Computed values

HfNb2Pt (space group P42/mmc) was studied in vdW-DF, where its theoretical VBM–CBM gap equals 0.00 eV.
cadmium silicon phosphide chalcopyrite (under biaxial strain of +1% in the (100) plane) was studied in HSE06, where its theoretical VBM–CBM gap equals 2.08 eV. Measurements on unstrained CdSiP2 (I-42d) find a band gap of 2.2 eV.
ordered Cs1.5Rb0.5AuP (space group No. 6) (under biaxial strain of +3% in the (001) plane) was studied in r²SCAN0, where its theoretical VBM–CBM gap equals 2.30 eV.
Within HSE06, Ga7N2P2As3 (space group No. 160) (under biaxial strain of -0.75% in the (0001) plane) is found to have a theoretical VBM–CBM gap of 0.00 eV.